LDA run on Ca1 I1 Sb1 (Fmmm) finished: lowest ω_opt(Γ) (< 0 if imaginary) = 43.78 cm-1
PBE+D3(BJ) run on MoSSe (P-3m1), P-3m1 order with 10% unlike pairs finished: mean atomic volume = 18.5 A^3/atom
SevenNet-0 (machine-learned potential) run on Ni (Fm-3m), at 12 GPa finished: mean atomic volume = 10.3 A^3/atom; vs experiment: Ni (Fm-3m) at ambient pressure: volume = 10.94 Å³/atom (diffraction)
vdW-DF run on ordered In0.5Ga0.5P (P3m1) finished: m_e* = 0.04 m_0; vs experiment: In0.5Ga0.5P (alloy, F-43m): electron mass = 0.092 m_e (film, optically detected cyclotron resonance)
GGA-PBEsol run on Co1 Mo1 Ni1 (I4mm) (remark: doubtful: it includes the strain energy of another functional's geometry) finished: formation energy = 0.06 eV atom⁻¹
GGA-PBE run on ordered Mg0.4Cd0.4Hg0.2S (P3m1) finished: formation energy = -0.84 eV atom⁻¹
rSCAN run on Pb3CdSe4 (C2/m), +3% biaxial strain in the (100) plane, other dimensions held finished: strain-induced change in total energy = 17.11 meV per atom, average in-plane stress (tensile positive) = 3.060 GPa
rSCAN run on ordered Ge0.125Si0.875 (Amm2) finished: calculated bandgap energy = 0.70 eV
rev-vdW-DF2 run on Sn1 Te2 Zn1 (P4mm) finished: formation energy = -0.04 eV atom⁻¹
GGA-PBEsol run on Ba1 Cu1 F1 S1 (P4/nmm), on the lattice of BaCuSeF finished: calculated bandgap energy = 1.42 eV; vs experiment: unstrained Ba1 Cu1 F1 S1 (P4/nmm): band gap = 3.2 eV (optical measurement)
r²SCAN run on ordered Al0.25Ga0.75N (P3m1), -1.5% uniaxial strain along [11-20] finished: lowest ω_opt(Γ) (< 0 if imaginary) = 109.5 cm-1
GGA-PBEsol run on Cr1 La1 O3 (Pm-3m) (remark: not the ground state) finished: total magnetic moment per atom = 0.60 μB/atom
SevenNet-l3i5 (machine-learned potential) run on CSn9 (I-4) finished: mean atomic volume = 31.2 A^3/atom
GGA-PBEsol run on Nb1 O6 Pb2 Zr1 (P4mm) finished: mean atomic volume = 14.0 A^3/atom
RPBE run on Ga1 N4 Sc2 Y1 (P2/m) finished: calculated direct gap E_g,dir = 0.555 eV
GGA-PBEsol run on Ag2 Ni1 Sn1 (Pmm2), +1.5% biaxial strain in the (001) plane finished: DOS within ~0.2 eV of E_F = 0.481 states/eV per atom, strain-induced change in total energy = 2.482 meV per atom, average in-plane stress (tensile positive) = 1.651 GPa
AM05 run on FeB-type HfSi finished: DOS within ~0.2 eV of E_F = 0.222 states/eV per atom
SevenNet-l3i5 (machine-learned potential) run on As1 Sb1 (R3m) (remark: without LO-TO splitting) finished: highest Γ-point phonon frequency = 191 cm-1
HSEsol run on In2 Ni1 O4 (Fd-3m) finished: calculated bandgap energy = 0.00 eV
PET-OMAD-S (machine-learned potential) run on In6 Te7 (P21/m) finished: lowest ω_opt(Γ) (< 0 if imaginary) = 18.82 cm-1
GGA-PBE run on Ag1 Pt1 Sb1 Sn1 (Pmn21) finished: formation energy = -0.16 eV atom⁻¹
revTPSS run on Cu1 Gd1 Sn1 (P63mc), +2% uniaxial strain along [1-100] finished: total magnetic moment per atom = 2.36 μB/atom
PBE+D3(BJ) run on Br6 Co1 Ru1 (P-31m) finished: calculated bandgap energy = 0.00 eV
GGA-PBE run on Ni4GeSi3 (P21), at 2 GPa finished: DOS within ~0.4 eV of E_F = 0.308 states/eV per atom
SevenNet-l3i5+D3(BJ) (machine-learned potential) run on Bi1 Sb1 Te3 (R3m) finished: incompressibility = 37 GPa
GGA-PBE run on Ca1 O6 Pb1 Zr2 (P4/mmm) (remark: doubtful) finished: m_e* = 0.67 m_0
GGA-PBE run on B1 Ga3 N8 Sc4 (Pm) finished: mass density = 4.294 g cm⁻³, average nearest-neighbour interatomic distance = 1.910 angstrom, a = 5.806 angstrom, b lattice parameter = 3.337 angstrom, unit-cell parameter c = 10.22 angstrom, β (conventional cell) = 90.02 °
revPBE run on Bi1 In2 Sb1 (P4mm), at 6 GPa (remark: doubtful) finished: average electron speed at the Fermi level = 7.572 10⁵ m/s
PBE+SOC run on Cu3 Pt1 (Pm-3m) finished: DOS within ~0.2 eV of E_F = 0.467 states/eV per atom
r²SCAN run on CuAu-ordered Ga0.5Al0.5As (P-4m2) finished: calculated bandgap energy = 1.47 eV
HSE run on Br2 Sr1 (P42/mnm) finished: calculated bandgap energy = 5.67 eV
GGA-PBEsol run on ordered Zr0.5Ti0.5O2 (I-4m2), -0.5% uniaxial strain along [110] finished: lowest ω_opt(Γ) (< 0 if imaginary) = -130.2 cm-1